AgAlTe2 (space group Pmn21), -0.8% biaxial strain in the (100) plane; PET-OMat-S (machine-learned potential); volume 31.6 Å3/atom; vs expt.: unstrained AgAlTe2 (I-42d): volume = 29.31 Å³/atom (diffraction)
Bi2 Ca1 Li4 (space group R3̄m); optB88-vdW; volume 23.3 Å3/atom
Ni6 Si4 Zr1 (space group P6̄m2); MACE-MPA-0 (machine-learned potential); volume 12.3 Å3/atom
rhombohedral Bi (space group R3̄m), +0.8% biaxial strain in the (11-20) plane; r²SCAN; volume 37.1 Å3/atom; vs expt.: unstrained Bi (R-3m): volume = 35.07 Å³/atom (78 K, diffraction)